Simulation summary

At the HSE level, MnMgO3 (C2/m) shows a heat of formation of -2.08 eV atom⁻¹.
According to r²SCAN, Bi2LaO4Cl (P4/mmm) has a heat of formation of -2.18 eV atom⁻¹.
According to r²SCAN, Zr2CaSrO6 (R-3) has a heat of formation of -3.55 eV atom⁻¹.
According to r²SCAN, Ta15Ba2O32 (R-3) has a heat of formation of -3.01 eV atom⁻¹.
At the HSEsol level, In8Ag8SbTe7S7At (P1) shows a heat of formation of -0.39 eV atom⁻¹.
According to HSE, zinc-blende cadmium sulfide (F-43m) has a heat of formation of -0.77 eV atom⁻¹. Experiment gives CdS (F-43m) a formation enthalpy of -148 kJ/mol, or -0.765 eV per atom (give or take 0.022, at 298 K, by oxide melt solution calorimetry).
At the r²SCAN level, Zr3MgCN3 (Pm-3m) shows a heat of formation of -1.59 eV atom⁻¹.
According to r2SCAN+rVV10, MoGaTe2Se (R3m) has a heat of formation of -0.43 eV atom⁻¹.
At the r²SCAN level, Zr2VRe3 (R-3m) shows a heat of formation of -0.44 eV atom⁻¹.
At the r²SCAN level, Ca36N11HTe18 (C2) shows a heat of formation of -1.51 eV atom⁻¹.
According to r2SCAN+D4, Bi2Ge3Se6 (R-3m) has a heat of formation of -0.28 eV atom⁻¹.
According to r2SCAN+U+rVV10, Al2Mn4Bi2PbCaO16 (Pm) has a heat of formation of -2.16 eV atom⁻¹.
At the r²SCAN level, InZn3Co12N3 (R3m) shows a heat of formation of 0.03 eV atom⁻¹.
At the r²SCAN level, YCa3O4 (Pm-3m) shows a heat of formation of -3.15 eV atom⁻¹.
At the r2SCAN+rVV10 level, Al5Ga2RbO2N6 (I-4m2) shows a heat of formation of -1.65 eV atom⁻¹.
At the r²SCAN level, RuSc2SrGe (P4/nmm) shows a heat of formation of -0.75 eV atom⁻¹.